Computed values

copper cadmium germanium selenide (I-4), in the Cu2ZnGeSe4 lattice by DFT (r2SCAN) (remark: without LO-TO splitting) -> highest-frequency Γ mode without LO–TO splitting 269 1/cm [measured: unstrained Cu2CdGeSe4 (Pmn21): highest zone-centre phonon 277 cm⁻¹ (powder, 295 K, micro-Raman)]
Pt2AgS3 (P-3m1) by hybrid DFT (HSE06) -> maximum zone-centre vibrational frequency of the computational cell 367.9 1/cm